Simulation summary

compound	symmetry	system	functional	volume [Å³ per atom]	lab value
LiYC	P4_2/mmc	without spin polarization	DFT-r2SCAN	16.5	-
Ni2SbTe	P-3m1	-	DFT-r2SCAN	19.0	-
BaBiO2Cl	Cmcm	-	DFT-r2SCAN	22.1	-
KTl3Cr2V2F12	P-4m2	-	DFT-r2SCAN	14.8	-
Ta6CN2	P-31m	-	DFT-PBEsol	13.2	-
Sc4Ta2N7	I4/mmm	-	r²SCAN+rVV10	11.4	-
LuNiAs	F-43m	-	DFT-r2SCAN	17.7	-
ZnBeGeSiN4	Pmc2_1	-	DFT-HSE06	9.7	-
Fe3GaSe2	P6_3/mmc	-	DFT-r2SCAN	18.5	-
CsNi2SiAsO7	R-3	-	r²SCAN+U+rVV10	13.3	-
FeGa	Pnma	-	DFT-r2SCAN	13.0	FeGa (R-3m): volume 13.33 Å³/atom (diffraction)
Ca2ScO3	Immm	-	DFT-r2SCAN	12.6	-
CsSc4FeOsTe2	Cmmm	-	DFT-r2SCAN	28.0	-
Hf2Co3Ga	P6_3/mmc	-	DFT-r2SCAN	14.3	-
Sr5PbIr4O18	P1	-	DFT-r2SCAN	14.7	-
Sr3NiCu2	C2/m	-	DFT-r2SCAN	27.4	-
WMo2C2O2	R-3m	-	DFT-r2SCAN	11.0	-
Hf2In2N	P-3m1	-	r²SCAN+rVV10	18.0	-
PrLuO2I2	P4mm	-	DFT-r2SCAN	25.3	-
Co2FeN3	Imm2	-	DFT-r2SCAN	9.4	-
TaMnNi2Pt4	I4/mmm	-	DFT-r2SCAN	14.2	-
W3Si4As2	I4/mmm	-	r²SCAN+rVV10	15.3	-
Sr4Co3IO12	R-3	-	r²SCAN+U	12.3	-
Ti4Ta4C7	R3m	without spin polarization	DFT-r2SCAN	11.3	-